First-principles data

Cu3O4 (C2/m, monoclinic) / DFT (r2SCAN) (remark: the magnetic order is undecided) / largest site-resolved magnetic moment: 0.25 Bohr magnetons / Js: 0.16 T / absolute DOS spin polarization at EF: 55 % / FM stabilisation energy against the most favourable competing order: 0.3 meV per magnetic atom
MnFeO(AsO4) (C2/c) / DFT (r2SCAN) / largest site-resolved magnetic moment: 4.05 Bohr magnetons / Js: 0.00 T / absolute DOS spin polarization at EF: 100 % / FM stabilisation energy against the most favourable competing order: -91 meV per magnetic atom
LaGdF6 (P-6m2) / hybrid DFT (HSE06) / largest site-resolved magnetic moment: 6.89 Bohr magnetons / Js: 0.78 T / FM stabilisation energy against the most favourable competing order: 0.0 meV per magnetic atom
InCuF6 (P42nm, tetragonal) / hybrid DFT (HSE06) / largest site-resolved magnetic moment: 1.31 Bohr magnetons / Js: 0.00 T
Mn2PbBaO6 (P63/mmc, hexagonal) / DFT (PBE) / largest site-resolved magnetic moment: 2.27 Bohr magnetons / Js: 0.00 T / FM stabilisation energy against the most favourable competing order: -132 meV per magnetic atom
LaCo2As2 (I4/mmm) / DFT (PBE) / largest site-resolved magnetic moment: 0.79 Bohr magnetons / Js: 0.22 T / absolute DOS spin polarization at EF: 3 % / FM stabilisation energy against the most favourable competing order: 14 meV per magnetic atom [measured: saturation moment per atom = 0.2 μB (single crystal, 2 K, magnetization against field)]
LiMnCoGe (F-43m) / DFT (r2SCAN) / largest site-resolved magnetic moment: 3.48 Bohr magnetons / Js: 0.74 T / absolute DOS spin polarization at EF: 89 % / FM stabilisation energy against the most favourable competing order: 44 meV per magnetic atom
AlCu3K3F12 (R-3m, rhombohedral) / DFT (r2SCAN) / largest site-resolved magnetic moment: 0.72 Bohr magnetons / Js: 0.00 T / FM stabilisation energy against the most favourable competing order: -49 meV per magnetic atom